Computed values

crystal & space group & case & experimental value & functional & remark & volume [Å³/atom] \\
\hline
Al$_{8}$P$_{7}$As & F$\bar{4}$3m & - & - & r²SCAN & - & 20.8 \\
KSeBiS & Cm & - & - & r²SCAN & - & 32.0 \\
MgZrO$_{3}$ & R3c & - & - & rigid-ion Morse (force field) & - & 11.7 \\
V$_{2}$CuGa & P4/mmm & - & - & rMS-RPBEl & - & 13.1 \\
La$_{2}$TeSeH$_{2}$ & P$\bar{6}$m2 & - & - & PET-MAD-S 1.6 (machine-learned potential) & - & 21.8 \\
KNaYScSe4 & P2/m & - & - & r²SCAN & - & 26.4 \\
CuSnS3 & R-3 & - & - & LDA & doubtful: it relaxed to a cell whose proportions differ from the given one's by over 8% & 19.1 \\
Zr$_{4}$Fe$_{2}$Ni$_{2}$Bi$_{3}$Sb & C2 & - & - & PET-OMat-S (machine-learned potential) & - & 20.0 \\
AuGeTe$_{4}$ & C2/m & +1.2% biaxial strain in the (010) plane & - & MACE-MPA-0 (machine-learned potential) & - & 28.7 \\
FrBiBr6 & R-3 & - & - & PET-MAD-S 1.6 (machine-learned potential) & - & 35.5 \\
KSbTe$_{2}$ & R$\bar{3}$m & - & - & r²SCAN & - & 35.9 \\
MgMnSn & P4/nmm & - & - & PBEsol & - & 18.8 \\
BePbSb$_{2}$ & I$\bar{4}$2d & - & - & PBEsol & - & 28.6 \\
Sn$_{4}$ZnSe$_{5}$ & I4 & - & - & PET-OMAD-S (machine-learned potential) & - & 25.0 \\
Mg2AuGaSe4 & I-42m & at 6 GPa & - & HSE06 & - & 23.3 \\
Lu & P6$_{3}$/mmc & +3% biaxial strain in the (11-20) plane & unstrained Lu (P63/mmc): volume 29.69 Å³/atom (diffraction) & PBEsol & - & 28.8 \\
Ga2Al3P3As2 & Imm2 & - & - & GFN1-xTB (tight binding) & - & 22.0 \\
InAl2PAs2 & I-4m2 & - & - & LDA & - & 23.0 \\
TaCoIr$_{2}$ & I$\bar{4}$m2 & - & - & r²SCAN & - & 14.0 \\
alpha-cristobalite SiO$_{2}$ & P4$_{1}$2$_{1}$2 & +2% biaxial strain in the (110) plane & unstrained SiO2 (P41212): volume 14.11 Å³/atom (10 K, diffraction) & PET-MAD-S 1.6 (machine-learned potential) & - & 15.0 \\
PbZnSeTe & P3m1 & - & - & PET-OMat-S (machine-learned potential) & - & 33.9 \\
BaAg$_{2}$GeS$_{2}$Te$_{2}$ & C2 & - & - & SCAN+rVV10 & - & 27.4 \\
Si4Se7S & P3m1 & - & - & r2SCAN+D3(BJ) & - & 21.1 \\
Zn$_{2}$OS & Pmmn & - & - & r2SCAN+rVV10 & - & 13.4 \\
Ti$_{2}$Bi & I4/mmm & +2% biaxial strain in the (100) plane & - & PET-OMat-S (machine-learned potential) & - & 20.9 \\
Mn$_{2}$CoAl & F$\bar{4}$3m & +1% uniaxial strain along [001] & - & MACE-MPA-0 (machine-learned potential) & - & 11.7 \\
PtN$_{2}$O$_{2}$ & R$\bar{3}$m & at 1 GPa & - & r2SCAN+D3(BJ) & - & 13.1 \\
La$_{2}$PBr$_{2}$ & C2/m & - & - & rVV10 & - & 31.8 \\
MgB$_{2}$C$_{2}$ & Pnnm & at 15 GPa & - & r²SCAN & - & 8.3 \\
TiNiC & P-62m & - & - & MS1 & - & 9.7 \\
Ta2NbRe & Fm-3m & - & - & PBEsol & - & 16.6 \\
KHI$_{2}$ & R$\bar{3}$m & - & - & HSE06 & - & 47.2 \\